Simulation summary

crystal, space group, case, functional, remark, magnetic moment per atom [μB/atom], measured
MnFeNi, I4mm, -, PBEsol, not the ground state, 1.3, -
C14 Laves phase TiFe2, P63/mmc, +3% uniaxial strain along [11-20], PBEsol, -, 0.4, -
CrAgSeTe, R3m, "under biaxial strain of +3% in the (0001) plane, other dimensions fixed", PBEsol, -, 0.8, -
CuMnTe2, P-3m1, -, PBE, -, 1.0, -
Mn4Ni3MgO12, Im-3, -, PBE+U, -, 0.3, -
Bi2RuFeO6, R3, -, HSEsol, doubtful, 0.4, -
PdNi, R-3m, -, PBE, -, 0.5, -
Mo3Fe3Sn2, Amm2, -2.4% uniaxial strain along [001], PBE, -, 0.9, -
Ni3CoB2, Fmm2, -1.5% [001] uniaxial strain, PBE, -, 0.1, -
Pb5Rh3Eu2, Cmc21, -, PBE+U, -, 1.4, -
MgCo4Ge, P-6m2, -, PW91, -, 0.6, -
CoMn3Si4, R3, "-3% [0001] uniaxial strain, lateral dimensions fixed", vdW-DF-cx, -, 0.1, -
Sr4RuIrO8, C2/m, -, r2SCAN, -, 0.2, -
dimanganese trioxide (Mn2O3), R-3c, magnetic ordering: ferromagnetic, revPBE+U, -, 1.6, -
Mn3ZnO7, R-3, under biaxial strain of +1% in the (0001) plane, PBEsol, -, 0.8, -
CrMn2SO7, P21, -, PBE+U, -, 0.5, -
AuMn3La2Si4, P-4m2, under biaxial strain of +1% in the (001) plane, LDA, doubtful, 0.5, -
EuNi2Ge2, I4/mmm, -, PBE, -, 1.4, -
Bi2FeAlO6, C2/m, at 4 GPa, PBEsol, doubtful, 0.2, -
iron palladium (FePd), R-3m, at 3 gigapascals, PBEsol, -, 1.6, "FePd (disordered fcc, Fm-3m) at ambient pressure: saturation moment per atom = 1.5 μB (298 K, atomically disordered)"
chromium mononitride (CrN), I4/mmm, under biaxial strain of +0.5% in the (001) plane, PBEsol, -, 0.0, -
NiCo6Fe7, P2/m, under biaxial strain of -1% in the (001) plane, revPBE, -, 2.2, -
α′-CoFe, -, -, revPBE, -, 2.3, "saturation moment per atom = 2.35 μB (CuZn type, 0 K, ordered state)"
ReVSe4, P-6m2, at 6 gigapascals, rev-vdW-DF2, -, 0.0, -
Co2Pd, P-3m1, -, PBE, -, 1.2, -
L12 Fe3Pt, -, -, PBEsol, -, 2.0, "saturation moment per atom = 2.2 μB (Cu3Au (L1_2) type, ordered, extrapolated to 0 K, magnetization)"
Pb2Mn3Gd, P6/mmm, -, PBE+U, -, 0.8, -
vanadium monocarbide (VC), Fm-3m, using the TaC cell parameters, PBEsol, -, 0.0, -
PdNi3, Cmmm, +0.5% uniaxial strain along [001], PBE, -, 0.6, "unstrained Ni0.75Pd0.25 (alloy, Fm-3m): saturation moment per atom = 0.59 μB"
Ni3Hf3Sb4, I-43d, -, PBE, -, 0.0, -
CoFeB2, Pmn21, -, rSCAN, -, 0.3, -
FeSe, Fm-3m, -, r2SCAN+rVV10, not the ground state, 1.9, -